DFT results

1. Cd3Y3AgCuZn (P-6): mBEEF average DOS within approximately ±0.2 eV of the Fermi level 0.685 states/eV per atom
2. Ru₄CuAl₅ (#123), +3% strain along [100], no Poisson relaxation: AM05 average DOS within approximately ±0.2 eV of the Fermi level 0.613 states/eV per atom
3. Ta₃Ru₄Zn (#166): PBEsol average DOS within approximately ±0.2 eV of the Fermi level 0.534 states/eV per atom
4. RhCu7 (Fm-3m), -1% biaxial strain in the (001) plane: r2SCAN average DOS within approximately ±0.2 eV of the Fermi level 0.429 states/eV per atom, strain energy per atom 1.103 meV/atom, mean in-plane stress σ_∥ (positive = tensile) -1.587 GPa
5. V₃CP (#63): r²SCAN-L average DOS within approximately ±0.2 eV of the Fermi level 0.741 states/eV per atom
6. CoSe2 (C2/m): GAM average DOS within approximately ±0.2 eV of the Fermi level 0.418 states/eV per atom
7. L12 Fe₃Ga: HSE06 average DOS within approximately ±0.2 eV of the Fermi level 0.353 states/eV per atom, spin polarization near E_F -34.16 %, largest local spin magnetic moment μ_spin 2.799 μB [lab value: Fe3Ga (Fm-3m): ordered moment = 2.5 μB (for Fe)]
8. Li₄FeP₂ (#71): PBEsol average DOS within approximately ±0.2 eV of the Fermi level 0.514 states/eV per atom, spin polarization near E_F -35.87 %, K_u 1.097 MJ/m³, local orbital moment on the most magnetic species 0.144 μB, isotropic shear modulus μ (Hill approximation) 7.74 GPa, modulus of elasticity (Hill average) 19.90 GPa
9. Ta₂Ru (#12), uniaxially strained by +2.4% along [100]: r²SCAN+SOC average DOS within approximately ±0.2 eV of the Fermi level 0.626 states/eV per atom
10. PdPb (#63): r2SCAN average DOS within approximately ±0.2 eV of the Fermi level 0.512 states/eV per atom, average v_F 8.257 10⁵ m/s, isotropic shear modulus μ (Hill approximation) 23.69 GPa, modulus of elasticity (Hill average) 65.50 GPa, Voigt-Reuss-Hill Poisson ratio ν_VRH 0.383, polycrystalline longitudinal sound velocity 3.250 km/s
11. Hf2GaC (R3m): r2SCAN (remark: doubtful: the average over energy may be far from the value at the Fermi level itself, and can even change the other way) average DOS within approximately ±0.2 eV of the Fermi level 0.240 states/eV per atom
12. TiTaMo₅ (#42): r2SCAN average DOS within approximately ±0.2 eV of the Fermi level 0.773 states/eV per atom
13. Zr2PdSi2 (Immm), at 1.5 GPa: v2-sregTM average DOS within approximately ±0.2 eV of the Fermi level 0.609 states/eV per atom
14. TiCoPtAl (#119): PBEsol average DOS within approximately ±0.2 eV of the Fermi level 0.477 states/eV per atom, average v_F 2.306 10⁵ m/s, isotropic shear modulus μ (Hill approximation) 77.55 GPa, modulus of elasticity (Hill average) 206.7 GPa, C11 255.3 GPa, C12 177.9 GPa
15. RuPd₃ (#221): r2SCAN average DOS within approximately ±0.2 eV of the Fermi level 1.470 states/eV per atom, isotropic shear modulus μ (Hill approximation) 92.04 GPa, modulus of elasticity (Hill average) 242.6 GPa, C11 302.1 GPa, C12 182.4 GPa, C44 122.8 GPa
16. WZn7 (Fm-3m): AM05 average DOS within approximately ±0.2 eV of the Fermi level 0.247 states/eV per atom
17. Ge₅Si₄C (#44), at 10 GPa: PBEsol average DOS within approximately ±0.2 eV of the Fermi level 0.094 states/eV per atom
18. Fe₃Al₂Si (#164), -1% isotropic strain within the (0001) plane: TASK average DOS within approximately ±0.2 eV of the Fermi level 0.740 states/eV per atom, spin polarization near E_F -66.67 %, largest local spin magnetic moment μ_spin 0.907 μB
19. SnHgS₂ (#166), at 1.5 GPa: PBEsol average DOS within approximately ±0.2 eV of the Fermi level 0.337 states/eV per atom, average v_F 5.956 10⁵ m/s
20. Nb₄Mo₃Ni₂ (#164), uniaxially strained by -2.25% along [1-100]: HSE06 average DOS within approximately ±0.2 eV of the Fermi level 0.636 states/eV per atom, strain energy per atom 4.971 meV/atom, uniaxial stress (+ tensile, − compressive) -4.591 GPa
21. Sr2Pd4ZnPb3 (P-4m2): PBEsol average DOS within approximately ±0.2 eV of the Fermi level 0.507 states/eV per atom
22. Ti₃AsO₂ (#164), in the unit cell of Ti₃PO₂: r2SCAN average DOS within approximately ±0.2 eV of the Fermi level 0.742 states/eV per atom
23. ZnInN (P4/nmm): r²SCAN+rVV10 average DOS within approximately ±0.2 eV of the Fermi level 0.323 states/eV per atom
24. Y4TiN5 (I4/m): r2SCAN average DOS within approximately ±0.2 eV of the Fermi level 0.194 states/eV per atom
25. HfZr₂NiSi₄ (#6): MS2 average DOS within approximately ±0.2 eV of the Fermi level 0.524 states/eV per atom
26. CuTiNS (#166): mBEEF average DOS within approximately ±0.2 eV of the Fermi level 0.120 states/eV per atom
27. TiPdNi₄ (#216), +2.4% strain along [001], no Poisson relaxation: r2SCAN average DOS within approximately ±0.2 eV of the Fermi level 0.987 states/eV per atom, strain energy per atom 6.414 meV/atom, uniaxial stress (+ tensile, − compressive) 7.394 GPa
28. CoAu7Si2 (I4/mmm), on the lattice of CoPt7Si2: PBEsol (remark: doubtful) average DOS within approximately ±0.2 eV of the Fermi level 0.761 states/eV per atom, spin polarization near E_F -57.68 %
29. Ru₂RhNi₂Ti₅ (#166): r2SCAN average DOS within approximately ±0.2 eV of the Fermi level 0.859 states/eV per atom
30. Mg2NiAl (P63/mmc), -0.75% uniaxial strain along [1-100]: LDA average DOS within approximately ±0.2 eV of the Fermi level 0.336 states/eV per atom
31. Co₂PtNi (#38), -4.5% isotropic strain within the (100) plane: LDA (remark: doubtful: the average over energy may be far from the value at the Fermi level itself, and can even change the other way) average DOS within approximately ±0.2 eV of the Fermi level 1.161 states/eV per atom, spin polarization near E_F -49.59 %
32. Sn3Ga (Pm-3m): HSE06 average DOS within approximately ±0.2 eV of the Fermi level 0.492 states/eV per atom, C11 45.06 GPa, C12 53.00 GPa, C44 10.28 GPa